Bi<sub>2</sub>O<sub>3</sub> (P-3m1, #164), P = 3 GPa by DFT-PBE → volume 15.4 Å3/atom; vs measured: Bi2O3 (P-421c) at ambient pressure: volume = 16.91 Å³/atom (diffraction)
PtFe (R-3m, #166), under biaxial strain of -2% in the (0001) plane by MEAM (force field) (remark: not the ground state) → volume 13.3 Å3/atom; vs measured: unstrained PtFe (P4/mmm): volume = 13.70 Å³/atom (diffraction)
GaAlB2P4 (Pmm2) by DFT (LDA) → volume 18.3 Å3/atom
RbNa<sub>2</sub>V<sub>3</sub>O<sub>9</sub> (P-1, #2) by PBE+U → volume 16.3 Å3/atom
IrPt<sub>3</sub>Si<sub>4</sub> (Pm, #6), under biaxial strain of -1.5% in the (001) plane by DFT-PBE → volume 14.8 Å3/atom
W2CoB2 (Immm), +1% uniaxial strain along [100] by PET-OMAD-S (machine-learned potential) → volume 10.1 Å3/atom; vs measured: unstrained W2CoB2 (Immm): volume = 10.26 Å³/atom (diffraction)
HfNbN2 (Pmmn) by MACE-MPA-0 (machine-learned potential) → volume 11.2 Å3/atom
Sn3Ge2SiN8 (Pm), -2% biaxial strain in the (001) plane by DFT-PBEsol → volume 13.8 Å3/atom
alpha-V<sub>2</sub>O<sub>5</sub>, under biaxial strain of -2.4% in the (001) plane by MACE-MPA-0+D3(BJ) (machine-learned potential) → volume 13.0 Å3/atom; vs measured: unstrained V2O5 (Pmmn): volume = 12.65 Å³/atom (diffraction)
Ge<sub>5</sub>SiN<sub>8</sub> (R-3m, #166), under biaxial strain of -1% in the (10-10) plane by DFT-PBEsol → volume 9.5 Å3/atom
HfWNbN3 (Imm2) by DFT-PBE → volume 10.9 Å3/atom
pyrochlore Sc<sub>2</sub>Ge<sub>2</sub>O<sub>7</sub>, under biaxial strain of +0.8% in the (111) plane by rigid-ion Morse (force field) → volume 10.5 Å3/atom
anatase TiO2 (I41/amd) by RPBE → volume 12.0 Å3/atom; vs measured: volume = 11.35 Å³/atom (298 K, diffraction)
Rb<sub>2</sub>Mn<sub>2</sub>CoO<sub>4</sub> (C2/c, #15) by PBE+U → volume 17.1 Å3/atom
Li<sub>4</sub>SrSe<sub>2</sub>I<sub>2</sub> (P4/mmm, #123) by DFT-PBEsol → volume 27.4 Å3/atom
wurtzite InP (P63mc) by DFT-PBEsol → volume 25.3 Å3/atom; vs measured: InP (F-43m): volume = 25.27 Å³/atom (diffraction)
SrZn2Sb2 (P-3m1) by AM05 → volume 26.8 Å3/atom; vs measured: volume = 27.06 Å³/atom (diffraction)
LaB<sub>6</sub> (Pm-3m, #221) by DFT-PBEsol → volume 10.1 Å3/atom; vs measured: volume = 10.26 Å³/atom (diffraction)
RuPtS<sub>4</sub> (Cmmm, #65), P = 6 GPa by DFT-PBEsol → volume 16.8 Å3/atom
Ru<sub>3</sub>Rh (Pm-3m, #221), under biaxial strain of +3% in the (110) plane by DFT-PBEsol → volume 14.0 Å3/atom
HInO<sub>2</sub> (Pmn2<sub>1</sub>, #31), under biaxial strain of -2.4% in the (001) plane by PET-OMat-S (machine-learned potential) → volume 10.1 Å3/atom; vs measured: unstrained HInO2 (Pmn21): volume = 9.80 Å³/atom (diffraction)
Ti<sub>3</sub>Hf<sub>2</sub>C<sub>2</sub>N<sub>3</sub> (R3m, #160), under biaxial strain of +2.4% in the (0001) plane by PET-OMat-S (machine-learned potential) → volume 11.1 Å3/atom
ZrSi2Nb2N5 (R3m) by DFT-PBE → volume 10.1 Å3/atom
Al3B2N3Sb2 (R3m), at 4 GPa by PET-MAD-S 1.6 (machine-learned potential) → volume 13.4 Å3/atom